{"compound": "PbTiCSn", "space_group": "P3m1, trigonal", "method": "rev-vdW-DF2", "atomic volume [Å³/atom]": 21}
{"compound": "BiLi2F5", "space_group": "I4/m, tetragonal", "method": "AM05", "atomic volume [Å³/atom]": 16}
{"compound": "C15 NaPt2", "space_group": "Fd-3m", "system": "at 2.5 GPa", "expt.": "NaPt2 (Fd-3m) at ambient pressure: volume = 17.45 Å³/atom (diffraction)", "method": "MACE-MPA-0 (machine-learned potential)", "atomic volume [Å³/atom]": 17}
{"compound": "CuAl2", "space_group": "I4/mmm, tetragonal", "system": "-1% strain applied along the [100] axis", "expt.": "unstrained CuAl2 (I4/mcm): volume = 14.96 Å³/atom (diffraction)", "method": "GGA-PBEsol", "atomic volume [Å³/atom]": 14}
{"compound": "Ni2CuO4", "space_group": "Fd-3m, cubic", "method": "MACE-MPA-0 (machine-learned potential)", "atomic volume [Å³/atom]": 10}
{"compound": "SnCdS2", "space_group": "P4mm, tetragonal", "method": "rVV10", "atomic volume [Å³/atom]": 26}
{"compound": "SnMgO2", "space_group": "P3m1, trigonal", "method": "SevenNet-0 (machine-learned potential)", "atomic volume [Å³/atom]": 16}
{"compound": "Ta5CAs4", "space_group": "R-3m, rhombohedral", "system": "at 3 GPa", "method": "r²SCAN", "atomic volume [Å³/atom]": 16}
{"compound": "SnGeSi2O8", "space_group": "P3, trigonal", "method": "GGA-PBE", "atomic volume [Å³/atom]": 19}
{"compound": "Sb2STe2", "space_group": "Cm, monoclinic", "method": "rev-vdW-DF2", "atomic volume [Å³/atom]": 30}
{"compound": "TiNbRu4IrAl3", "space_group": "Amm2", "system": "-1.5% biaxial strain in the (100) plane", "method": "GGA-PBEsol", "atomic volume [Å³/atom]": 14}
{"compound": "B2 AlCo", "space_group": "Pm-3m, cubic", "method": "GGA-PBEsol", "atomic volume [Å³/atom]": 11}
{"compound": "PbGe2SiO8", "space_group": "P3, trigonal", "method": "SevenNet-l3i5 (machine-learned potential)", "atomic volume [Å³/atom]": 20}
{"compound": "ZnSr3HF7", "space_group": "Amm2, orthorhombic", "method": "GGA-PBEsol", "atomic volume [Å³/atom]": 15}
{"compound": "MnMg4O5", "space_group": "I4/mmm, tetragonal", "system": "ε_biax = -1% in the (001) plane", "method": "MACE-MPA-0 (machine-learned potential)", "atomic volume [Å³/atom]": 10}
{"compound": "Ti2ZrPb3O9", "space_group": "P4mm, tetragonal", "system": "ε_biax = +0.75% in the (001) plane", "method": "GGA-PBE", "atomic volume [Å³/atom]": 14}